Heusler AlCo2Ti by DFT-PBEsol => density of states within about 0.2 eV of the Fermi level 0.491 states/eV per atom, mean Fermi velocity 2.865 10⁵ m/s, spin polarisation near the Fermi level 56.73 %, largest spin moment on one atom 0.573 μB [experiment: ordered moment = 0.35 μB (for Co)]
AgZrHfMg in #99 by optB88-vdW => density of states within about 0.2 eV of the Fermi level 0.520 states/eV per atom, mean Fermi velocity 4.211 10⁵ m/s